At the HSE06 hybrid DFT level, tetragonal Ni2CuY3 (P4/mmm, No. 123) (remark: without LO-TO splitting) shows an ω_max(Γ) of 181 cm^-1.
According to PET-OMat-S (machine-learned potential), tetragonal HgPb2ZnS4 (P-42m, No. 111) (remark: without LO-TO splitting) has an ω_max(Γ) of 263 cm^-1.
According to GGA-PBEsol, hcp Ag (P63/mmc) (+2.25% shear strain between [0001] and [11-20]) (remark: without LO-TO splitting) has an ω_max(Γ) of 173 cm^-1.
At the vdW-DF2 level, trigonal In3Ag2 (P-3m1, No. 164) (remark: without LO-TO splitting) shows an ω_max(Γ) of 95 cm^-1.
According to r2SCAN meta-GGA, cubic InN (F-43m, No. 216) (remark: without LO-TO splitting) has an ω_max(Γ) of 458 cm^-1. In experiments on InN (F-43m), the highest zone-centre phonon is 457 cm⁻¹ (film, Raman scattering).
At the GFN1-xTB (tight binding) level, TiWSSe3 (P3m1) (remark: doubtful: it relaxed to a cell whose proportions differ from the given one's by over 8%; without LO-TO splitting) shows an ω_max(Γ) of 336 cm^-1.
At the HSE06 hybrid DFT level, tetragonal CoRuZrSi2 (I-4m2, No. 119) (remark: without LO-TO splitting) shows an ω_max(Γ) of 503 cm^-1.
According to r2SCAN meta-GGA, tetragonal Li2AgAsS4 (I-42m, No. 121) (remark: without LO-TO splitting) has an ω_max(Γ) of 397 cm^-1.
At the optB88-vdW level, tetragonal IrMo (P4/mmm, No. 123) (remark: without LO-TO splitting) shows an ω_max(Γ) of 162 cm^-1.
At the r2SCAN meta-GGA level, rhombohedral CrYF6 (R-3, No. 148) (-4.5% biaxial strain in the (0001) plane) (remark: without LO-TO splitting) shows an ω_max(Γ) of 627 cm^-1.
According to GGA-PBEsol, Sn7Si5C2 (R3m) (remark: without LO-TO splitting) has an ω_max(Γ) of 557 cm^-1.
According to PET-OMat-S (machine-learned potential), orthorhombic AlZnCuTi (Pmmm, No. 47) (on the lattice of TiAuZnAl) (remark: without LO-TO splitting) has an ω_max(Γ) of 293 cm^-1.